## V2Al5 (P4/mbm, #127), under uniaxial strain of +1% in the [100] direction
MACE-MPA-0 (machine-learned potential) results
volume: 15.8 A^3/atom

## anatase TiO2 (I41/amd)
DFT-PBE results
volume: 11.7 A^3/atom
measured: volume 11.37 Å³/atom (298 K, diffraction)